GeSi5N8 [R-3m], point defect V(Si)⁰ (4-fold site), 28-site supercell, all Δμ = 0 relative to the elemental phases
functional: AM05
remark: doubtful: it includes the strain energy of another functional's geometry
formation energy E_f: 10.0 eV

Cd3SSeTe [P3m1], point defect V(Te)⁰, 24-site supercell, all Δμ = 0 relative to the elemental phases
functional: DFT (PBEsol)
formation energy E_f: 2.1 eV

Si4SnGe3 [P-43m]
functional: DFT (PBEsol)
formation energy per atom: 0.1 eV per atom

VF2 [P42/mnm], (001) surface, t_film = 4.9 Å
functional: DFT (PBE)
work function φ: 2.8 eV

alpha-ThSi2
functional: r2SCAN meta-GGA
average DOS within approximately ±0.4 eV of the Fermi level: 0.639 states/eV per atom

Al2PAs [R3m], (11-20) surface, t_film = 9.9 Å
functional: PBE+D3
computed E_gap: 0.9 eV

SnGe3 [P3m1], (11-20) surface, 6.3 Å film with H-terminated surfaces
functional: DFT-LDA
valence band maximum below the vacuum level: 5.0 eV

hcp Ru [P63/mmc], (10-10) surface, t_film = 7.0 Å
functional: DFT-LDA
specific surface energy: 3.6 J m-2

Sb2Te3 [R-3m], two-dimensional structure, number of layers: 1
functional: DFT-LDA
electron affinity (EA): 4.4 eV

WMoTe2Se2 [Pm]
functional: PBE+D3(BJ)
remark: doubtful
average electron effective mass: 0.46 m_e

GeSiC2 [P3m1]
functional: DFT (PBE)
V/N: 11 A^3/atom

Si [Ia-3]
functional: DFT (PBEsol)
V/N: 18 A^3/atom
measured: volume 18.26 Å³/atom (diffraction)

YSi2 [P6/mmm], (11-20) surface, 6.1 Å film
functional: DFT (PBE)
remark: doubtful: it includes the strain energy of another functional's geometry
specific surface energy: 0.6 J m-2

La2CoNi [R3m], (11-20) surface, 8.1 Å film
functional: PET-OMat-S (machine-learned potential)
remark: doubtful: the cell's symmetry or starting geometry may have kept it from a lower structure
specific surface energy: 0.8 J m-2

rock-salt ZnO, (110) surface, t_film = 9.1 Å
functional: PBE+D3(BJ)
valence band maximum below the vacuum level: 5.1 eV
measured: ZnO (P63mc): ionisation energy 7.82 eV (photoemission threshold)

AlB2-type LuB2 [P6/mmm], (11-20) surface, 9.6 Å film
functional: MACE-MPA-0 (machine-learned potential)
specific surface energy: 2.5 J m-2

CoWP [Pnma], (100) surface, t_film = 8.7 Å
functional: DFT (PBE)
average nearest-neighbour interatomic distance: 2.272 angstrom
z_max − z_min of the slab's atomic positions: 8.437 angstrom
minimum atomic pair distance r_min: 2.159 angstrom

ZrAl3 [C2/m], point defect B(i)⁰, 32-atom cell, Al-rich growth conditions
functional: DFT-LDA
remark: doubtful: it includes the strain energy of another functional's geometry
formation energy E_f: 1.4 eV

Hf3CN2 [C2/m], (100) surface, t_film = 4.9 Å
functional: PET-OMAD-S (machine-learned potential)
specific surface energy: 3.7 J m-2

HfZrPbSiO8 [I-4m2]
functional: DFT (PBEsol)
theoretical density: 7.115 g/cm³
average nearest-neighbour interatomic distance: 1.879 angstrom
unit cell dimension a: 6.747 angstrom
unit cell dimension c: 6.490 angstrom
average distance between Zr and its 4 nearest neighbours: 2.061 angstrom
average distance between Hf and its 4 nearest neighbours: 2.175 angstrom

PbCdSeTe [R3m], point defect V(Pb)⁰, +3% biaxial epitaxial strain on (0001) (ordered-phase indexing), 28-atom simulation cell, elemental phases as reference
functional: PET-OMat-S (machine-learned potential)
formation energy E_f: 1.6 eV

CdS, (11-20)-cut slab, ~8 Å thick, outermost S replaced by Se
functional: DFT (PBEsol)
valence band maximum below the vacuum level: 6.0 eV

MnAu4 [I4/m], (110) surface, 4.6 Å film
functional: DFT-LDA
magnetization M: 0.9 Bohr magnetons per atom

Li2SnF6 [P-31m]
functional: PET-MAD-S 1.6 (machine-learned potential)
V/N: 11 A^3/atom

BaO2 [Pnma], point defect V(O)⁰ (site 2 of 2), 24-atom cell, O-rich growth conditions
functional: r2SCAN+rVV10
formation energy E_f: 0.8 eV

Pt2Si3 [P63/mmc], (0001) surface, 12.1 Å film
functional: DFT (PBE)
specific surface energy: 1.1 J m-2

GeSi2N4 [Pm], point defect Sb(Si) (site 3 of 4), with 12.5% antimony
functional: DFT (PBE)
remark: doubtful
net μ_spin per cell: 0.500 μ_B
largest single-site spin moment (m_max): 0.077 μ_B

WMoSe4 [Pmma], two-dimensional structure, 2L
functional: PBE+D3(BJ)
valence band maximum below the vacuum level: 5.0 eV

Pb2HfSnO6 [Pmm2]
functional: DFT (PBE)
unit cell dimension a: 4.148 angstrom
cell parameter along the b axis: 8.244 angstrom
unit cell dimension c: 4.208 angstrom
theoretical density: 9.321 g/cm³
average nearest-neighbour interatomic distance: 2.153 angstrom
average distance between Hf and its 6 nearest neighbours: 2.091 angstrom

GaAs [I-4m2], neutral As interstitial, under -2% of biaxial strain in the (001) plane, 32-atom cell
functional: DFT (PBE)
greatest distance moved by any host atom: 0.907 angstrom

Lu4Ag2LiCuS8 [Cm]
functional: PET-OMAD-S (machine-learned potential)
V/N: 20 A^3/atom

Li3Cl2I [I4/mmm], (110) surface, t_film = 13.7 Å
functional: r2SCAN meta-GGA
valence band maximum below the vacuum level: 6.5 eV